First-principles data

cubic NiSnS (nickel tin sulfide) [P2₁3, #198]
functional: DFT-r2SCAN
interband part of Im ε(ω) at a photon energy of 0.5 eV: 9.7
interband part of Im ε(ω) at a photon energy of 0.75 eV: 9.3
interband part of Im ε(ω) at a photon energy of 1 eV: 19
interband part of Im ε(ω) at a photon energy of 1.25 eV: 34
interband part of Im ε(ω) at a photon energy of 1.5 eV: 25
interband part of Im ε(ω) at a photon energy of 2 eV: 19

cubic NaPdH₃ (sodium palladium hydride) [Pm3̄m, #221]
functional: DFT-r2SCAN
dip position in the reflection spectrum: 690 nm
reflectance R(λ_dip): 54 %

LaScTe2 [R-3m]
functional: r²SCAN+rVV10
reflectivity at 450 nm: 20 %
reflectivity at 550 nm: 13 %
reflectivity at 633 nm: 24 %
reflectivity at 650 nm: 27 %

hexagonal CaPd₂Al₃ intermetallic [P6/mmm, #191]
functional: DFT-r2SCAN
plasma frequency: 5.55 eV
r.m.s. Fermi speed: 6.47 ×10⁵ m/s
resistivity–mean free path product (ρλ): 11.6 ×10⁻¹⁶ Ω m²
minimum plasma frequency: 5.44 eV
ωp,max: 5.75 eV
resistivity–mean free path product along the best axis: 11.5 ×10⁻¹⁶ Ω m²

monoclinic Ba₂Sr₅Au₄ intermetallic [C2/m, #12]
functional: DFT-r2SCAN
occupation n_5p per Ba atom: 6.0
centre of gravity of the occupied Ba 5p states with respect to the Fermi energy: -14.47 eV
occupation n_5d per Au atom: 9.9
centre of gravity of the occupied Au 5d states with respect to the Fermi energy: -4.68 eV

monoclinic Ba₂Np₃Se₈ (barium neptunium selenide) [C2/m, #12]
functional: r²SCAN+rVV10
net spin moment: 0.00 Bohr magnetons per atom

tetragonal ZrRhAu₂ intermetallic [P4/nmm, #129]
functional: DFT-r2SCAN
mean interband ε″ (800–2500 nm): 25

SrGa2Bi [P21/m]
functional: r²SCAN+rVV10
Sr-4d N(EF) per eV per Sr atom: 0.27
Ga-4s N(EF) per eV per Ga atom: 0.049
Ga-4p N(EF) per eV per Ga atom: 0.25
Bi-6s N(EF) per eV per Bi atom: 0.050
Bi-6p N(EF) per eV per Bi atom: 0.63

tetragonal Ti₅WZn₂ intermetallic [I4/mmm, #139]
functional: DFT-r2SCAN
saturation magnetisation μ_0M_s: 0.25 T
degree of spin polarisation at the Fermi energy: -12 %

monoclinic Pd₂Ag₃Au₄ intermetallic [C2/m, #12]
functional: DFT-r2SCAN
formation enthalpy: -0.12 eV/atom

orthorhombic YSc₂Pt intermetallic [Cmcm, #63]
functional: DFT-r2SCAN
bulk modulus B: 72 GPa

rhombohedral GdScO₃ (gadolinium scandium oxide) [R3̄, #148]
functional: DFT-r2SCAN
B/G ratio: 2.41
speed of longitudinal sound waves: 6.30 km/s
transverse speed of sound: 3.26 km/s
average sound speed v_avg: 3.65 km/s
Debye temperature: 457 K
minimum lattice thermal conductivity κ_min: 1.3 W/mK
experiment: GdScO3 (Pnma): longitudinal speed of sound 6.567 km/s, transverse speed of sound 3.554 km/s

B2 ZrRh
functional: DFT-r2SCAN
interband part of Im ε(ω) at a photon energy of 0.5 eV: 26
interband part of Im ε(ω) at a photon energy of 0.75 eV: 24
interband part of Im ε(ω) at a photon energy of 1 eV: 25
interband part of Im ε(ω) at a photon energy of 1.25 eV: 15
interband part of Im ε(ω) at a photon energy of 1.5 eV: 9.3
interband part of Im ε(ω) at a photon energy of 2 eV: 8.8

trigonal CoNi₇Cu₄ intermetallic [P3̄m1, #164]
functional: r²SCAN + spin-orbit coupling
spin magnetization μ₀M: 0.55 T

tetragonal Cu₂MnBr₄ (copper manganese bromide) [I4̄2m, #121]
functional: r²SCAN+U+rVV10
magnetic moment on the manganese atom: 4.42 μ_B

TmBi2O4I [P4/mmm]
functional: DFT-r2SCAN
bulk modulus B: 76 GPa

TiMnGa5 [P4/mmm]
functional: DFT-r2SCAN
Bader volume averaged over Ti sites: 11.2 Å3
Bader volume averaged over Mn sites: 12.7 Å3
Bader volume averaged over Ga sites: 17.2 Å3

monoclinic YVF₇ (yttrium vanadium fluoride) [P2₁/c, #14]
functional: r²SCAN+U shifted to the HSE06 gap
photon energy hν at the 1 per micron onset of direct absorption: 5.65 eV
theoretical blueshift of the absorption onset from the bandgap: 2.30 eV
photon energy hν at the 10 per micron onset of direct absorption: 5.79 eV
optical absorption coefficient for vertical transitions at a wavelength of 589 nm: 0.00 per μm
theoretical maximum power conversion efficiency of a 0.5 μm thick solar cell from direct absorption: 0.6 %

cebaite Ba₃Ce₂(CO₃)₅F₂
functional: r²SCAN+U
B/G ratio: 2.17
speed of longitudinal sound waves: 5.01 km/s
transverse speed of sound: 2.68 km/s
average sound speed v_avg: 2.99 km/s
Debye temperature: 376 K
minimum lattice thermal conductivity κ_min: 1.0 W/mK

orthorhombic Zr₂Rh₂Al intermetallic [Immm, #71]
functional: DFT-r2SCAN
occupation n_4d per Zr atom: 2.9
centre of gravity of the occupied Zr 4d states with respect to the Fermi energy: -2.39 eV
occupation n_4d per Rh atom: 8.3
centre of gravity of the occupied Rh 4d states with respect to the Fermi energy: -3.10 eV
occupation n_3p per Al atom: 2.2
centre of gravity of the occupied Al 3p states with respect to the Fermi energy: -3.11 eV

orthorhombic Cl1 O8 P1 Pr4 [Pmn2₁, #31]
functional: r²SCAN shifted to the HSE06 gap
long-wavelength refractive index: 1.88
optical dielectric constant: 3.55
n(589 nm): 1.91
double refraction at long wavelengths: 0.056
birefringence at a wavelength of 589 nm: 0.060
Abbe number (νd): 46

orthorhombic ErZn₃ intermetallic [Pnma, #62]
functional: DFT-r2SCAN
Bader volume averaged over Er sites: 16.5 Å3
Bader volume averaged over Zn sites: 17.9 Å3

Ce7TcBr12 [R-3]
functional: r²SCAN+U
DOS at EF: 0.41 per eV per atom

PNF2 [Cmc21]
functional: r²SCAN+rVV10
bulk modulus B: 18 GPa